DFT results

* palmierite-type Sr$_{3}$V$_{2}$O$_{8}$, Mo replacing vanadium (Mo$_{\mathrm{V}}$), substituted fraction x = 1/4: DFT-PBEsol (remark: doubtful: two programs disagree under PBEsol) maximum site-projected spin moment 0.527 μ_B
* Cs2NaFeCl6 (space group I4/mmm): AM05 maximum site-projected spin moment 3.917 μ_B [observed: Cs2NaFeCl6 (Fm-3m): ordered moment 3.4 μB (for Fe, 1.5 K, neutron powder diffraction)]
* orthorhombic BaUSi$_{2}$O$_{8}$ (space group #63), neutral interstitial O (O$_{\mathrm{i}}$), supercell of 24 atoms: DFT (r2SCAN) maximum site-projected spin moment 1.063 μ_B
* Sc3CoCu2 (space group Cmmm), (010) surface, 13.4 Å film: hybrid DFT (HSE06) (remark: doubtful) maximum site-projected spin moment 1.552 μ_B
* rhombohedral CaLaPTe (space group #160), neutral La vacancy (V$_{\mathrm{La}}$), supercell of 28 atoms: DFT (LDA) (remark: doubtful: differences from other cells or methods may come from unequal k-meshes, smearings or other settings) maximum site-projected spin moment 0.000 μ_B
* Ni2GeO4 (space group I41/amd): SCAN+rVV10 maximum site-projected spin moment 1.668 μ_B [observed: Ni2GeO4 (spinel, Fd-3m): ordered moment 2.2 μB (for Ni, neutron diffraction)]
* PuSF (space group P4/nmm): hybrid DFT (HSE06) (remark: doubtful: the result may have an error that comes from the set-up or the analysis) maximum site-projected spin moment 4.656 μ_B
* La3MnGaS7 (space group P63): TASK (remark: not the ground state) maximum site-projected spin moment 4.489 μ_B
* D019 TiCo$_{3}$ (space group #194): DFT-PBEsol maximum site-projected spin moment 1.036 μ_B
* tetragonal CsMnAs (space group #129), Sb replacing Mn (Sb$_{\mathrm{Mn}}$), substituted fraction x = 1/8: DFT (LDA) maximum site-projected spin moment 3.402 μ_B
* monoclinic Ba$_{2}$CoB$_{2}$O$_{6}$ (space group #12), (100) surface plane, 12.5 Å slab: DFT-PBEsol (remark: not the ground state) maximum site-projected spin moment 2.533 μ_B
* tetragonal Rb$_{2}$NiBr$_{5}$ (space group #107), (100) surface plane, 14.9 Å slab: DFT-PBEsol maximum site-projected spin moment 0.657 μ_B